First-principles data

1. CrHf4NbN6 (space group P-3m1), +2.4% strain along [0001], no Poisson relaxation: HSEsol theoretical band gap 0.0 eV
2. SrLiMnAs2 (space group I-4m2): PET-OMat-S (machine-learned potential) shear modulus (Hill average) 24.72 GPa, Young's modulus (Hill average) 62.19 GPa, elastic constant C11 90.17 GPa, elastic constant C12 20.23 GPa, elastic constant C13 29.17 GPa, elastic constant C33 54.54 GPa
3. PbSnO2 (space group P4mm), -1% strain applied along the [001] axis: PBE+D3 theoretical smallest direct gap 1.822 eV
4. tetragonal SrTiO3, biaxial ε∥ = -1%, (001) plane: DFT (LDA) (remark: without LO-TO splitting) highest zone-center phonon 868 cm-1 [observed: unstrained SrTiO3 (cubic perovskite, Pm-3m): highest zone-centre phonon 546 cm⁻¹ (earlier experimental reports)]
5. HfZr2TiSi8 (space group Cm), applied [001]–[010] shear of +6.75%: DFT-PBE mean distance to the nearest neighbour 2.505 Å, shortest distance from Zr to its first shell of neighbours 2.640 Å, longest distance from Zr to its first shell of neighbours 3.030 Å
6. A15 V3Si (space group Pm-3n): DFT-PBEsol density of states within about 0.2 eV of the Fermi level 1.483 states/eV per atom
7. BeAu4Se6 (space group R-3m): RPBE+D3 (remark: doubtful: it includes the strain energy of another functional's geometry) formation energy 0.0 eV/atom
8. Ba2CrNiO6 (space group P4/mmm): PET-OMat-S (machine-learned potential) (remark: doubtful: it relaxed to a cell whose proportions differ from the given one's by over 8%; without LO-TO splitting) highest zone-center phonon 649 cm-1
9. ordered MoS0.5Se1.5, sheet, uniaxial ε = +2% along the shortest lattice translation: DFT-HSE06 theoretical smallest direct gap 1.908 eV
10. ordered Sc0.5Al0.5N (space group P4/mmm), biaxial ε∥ = -0.8%, (110) plane: DFT-r2SCAN hole mass (harmonic mean over directions) 0.324 m_e, energy relative to the unstrained cell 2.084 meV/atom, mean in-plane stress, positive in tension -3.955 GPa
11. ordered Hf0.5Zr0.5O2 (space group Pc), -1% strain applied along the [100] axis: MACE-MPA-0+D3(BJ) (machine-learned potential) energy relative to the unstrained cell 0.696 meV/atom, uniaxial stress, positive in tension -1.861 GPa
12. Ba2SrPbHf4O12 (space group I4/mmm), -1.6% uniaxial strain along [100]: DFT-PBE theoretical smallest direct gap 3.750 eV